{"compound": "CaCdO2", "space_group": "R-3m, No. 166", "method": "DFT-r2SCAN", "formation energy [eV/atom]": -2.25}
{"compound": "Ba3GeS5", "space_group": "P-43m", "method": "mBEEF", "formation energy [eV/atom]": -1.79}
{"compound": "LaRhP", "space_group": "I41md, No. 109", "system": "-2.4% uniaxial strain along [110], other dimensions held", "method": "MACE-MPA-0 (machine-learned potential)", "energy relative to the unstrained cell [meV/atom]": 5.946, "uniaxial stress, positive in tension [GPa]": -4.016}
{"compound": "Ga4Se3S", "space_group": "P63mc", "system": "-1.2% biaxial strain in the (0001) plane", "method": "r2SCAN+D3(BJ)", "lowest optical phonon at the zone centre (negative if imaginary) [cm⁻¹]": 12.35}
{"compound": "spinel Hf3N4", "method": "DFT-PBEsol", "birefringence (extraordinary less ordinary index)": 0.000}
{"compound": "NbPd", "space_group": "P4/mmm", "method": "DFT-r2SCAN", "density [g/cm³]": 10.28, "mean distance to the nearest neighbour [Å]": 2.795, "lattice constant a [Å]": 2.795, "lattice constant c [Å]": 4.121, "mean distance from the Pd site to its 12 nearest neighbours [Å]": 2.835}
{"compound": "W3Ta", "space_group": "P4/mmm, No. 123", "method": "DFT (LDA)", "volume [Å³/atom]": 15.8}
{"compound": "SrMg2Cu2", "space_group": "I4/mmm, No. 139", "method": "DFT-HSE06", "remark": "without LO-TO splitting", "highest zone-center phonon [cm-1]": 243}
{"compound": "AgCoIn2Bi2", "space_group": "F222", "method": "DFT-PBEsol", "remark": "without LO-TO splitting", "highest zone-center phonon [cm-1]": 161}
{"compound": "ordered Hg0.75Zn0.25S0.5Te0.5", "space_group": "Pmm2, No. 25", "system": "+2.4% biaxial strain in the (001) plane", "method": "r2SCAN+D3(BJ)", "energy relative to the unstrained cell [meV/atom]": 4.403, "mean in-plane stress, positive in tension [GPa]": 1.025}
{"compound": "Ta8Al", "space_group": "I4/mmm", "system": "-0.5% biaxial strain in the (001) plane", "method": "DFT-HSE06", "volume [Å³/atom]": 17.8}
{"compound": "NaAuC2", "space_group": "C2/m, No. 12", "method": "DFT-PBEsol", "remark": "doubtful", "static dielectric constant": 8.3}
{"compound": "MoSi2", "space_group": "Cmcm, No. 63", "method": "r2SCAN+rVV10", "volume [Å³/atom]": 13.5, "experiment": "MoSi2 (I4/mmm): volume = 13.42 Å³/atom (diffraction)"}
{"compound": "Li2Ba2ZrS5", "space_group": "C2/m, No. 12", "system": "+1% biaxial strain in the (001) plane, other dimensions held", "method": "DFT-HSE06", "computed band gap [eV]": 1.94}
{"compound": "CaPdAl6", "space_group": "P4/mmm", "system": "-0.8% biaxial strain in the (001) plane", "method": "HISS", "computed band gap [eV]": 0.00}
{"compound": "CsZnBiF6", "space_group": "P312, No. 149", "method": "r2SCAN+D4", "lowest optical phonon at the zone centre (negative if imaginary) [cm⁻¹]": -60.84, "mean electronic relative permittivity": 2.222, "long-wavelength refractive index (mean over directions)": 1.491, "birefringence (extraordinary less ordinary index)": -0.081}
{"compound": "VNbP2", "space_group": "Pmc21, No. 26", "method": "r2SCAN+SOC", "volume [Å³/atom]": 14.9}
{"compound": "CaSc2HfO6", "space_group": "R-3", "method": "MACE-MPA-0 (machine-learned potential)", "shear modulus (Hill average) [GPa]": 55.83, "Young's modulus (Hill average) [GPa]": 140.4, "elastic constant C11 [GPa]": 264.6, "elastic constant C12 [GPa]": 84.72, "elastic constant C13 [GPa]": 26.74, "elastic constant C33 [GPa]": 133.2}
{"compound": "Ba2CoZnO2Se2", "space_group": "P3m1, No. 156", "method": "optB88-vdW+U", "remark": "not the ground state", "magnetic moment [μB/atom]": 0.38}
{"compound": "Al3PAsSb", "space_group": "Imm2", "method": "DFT-HSE06", "computed band gap [eV]": 1.72}
{"compound": "SiC2N4", "space_group": "Pn-3m", "system": "at 3 GPa", "method": "r2SCAN+D4", "lowest optical phonon at the zone centre (negative if imaginary) [cm⁻¹]": -150.0, "mean electronic relative permittivity": 2.483, "long-wavelength refractive index (mean over directions)": 1.576, "birefringence (extraordinary less ordinary index)": 0.000}
{"compound": "MgCu2SiSe3Te", "space_group": "Cm, No. 8", "method": "N12", "lowest optical phonon at the zone centre (negative if imaginary) [cm⁻¹]": 51.76}
{"compound": "Cd6S3Se2Te", "space_group": "R3m, No. 160", "method": "Stillinger-Weber (force field)", "shear modulus (Hill average) [GPa]": 32.22, "Young's modulus (Hill average) [GPa]": 80.83, "elastic constant C11 [GPa]": 98.40, "elastic constant C12 [GPa]": 34.08, "elastic constant C13 [GPa]": 30.74, "elastic constant C33 [GPa]": 105.5}
{"compound": "LuCuO2", "space_group": "P63/mmc, No. 194", "method": "DFT-PBEsol", "bulk modulus [GPa]": 135}